First-principles data

LiSrSb in P4/nmm by PET-MAD-S 1.6 (machine-learned potential) → volume 27.7 Å³ per atom [lab value: LiSrSb (Pnma): volume = 27.29 Å³/atom (diffraction)]